Q: What does DFT (r2SCAN) give for the (100) surface of BiPO4 (space group P213)?
A: The surface energy is 0.6 J/m2.

Task: estimate the DFT (r2SCAN) result for CuSi2N3 (space group Imm2).
Answer: density 4.60 g/cm³, energy above competing phases 148 meV/atom and cohesive energy 5.45 eV/atom

Q: What does DFT (r2SCAN) give for tetragonal TiFeLa₂AsN₃ (space group P4/nmm, tetragonal)?
A: The volume is 16 Å³/atom.

Task: estimate the r2SCAN+rVV10 result for Th2OsTe (space group R-3m).
Answer: magnetic moment 0.0 μB/atom

Task: estimate the HSE06 with spin-orbit coupling result for tetragonal GaCuGe₂As₄ (space group I-4, tetragonal).
Answer: theoretical band gap 0.5 eV

Task: estimate the r2SCAN+rVV10 result for tetragonal FeCoZnCuS₄ (space group P-4m2, tetragonal).
Answer: volume 18 Å³/atom

Task: estimate the DFT (r2SCAN) result for orthorhombic Ni₄CoLa (space group Cmmm, orthorhombic).
Answer: density 8.42 g/cm³, energy above competing phases 35 meV/atom, cohesive energy 4.72 eV/atom and states at Fermi level 0.75 per eV per atom

Task: estimate the hybrid DFT (HSE06) result for Ba2MgMoO6 (space group Fm-3m).
Answer: theoretical band gap 3.5 eV
In the lab, Ba2MgMoO6 (Fm-3m) shows a band gap of 2.7 eV (powder, diffuse reflectance).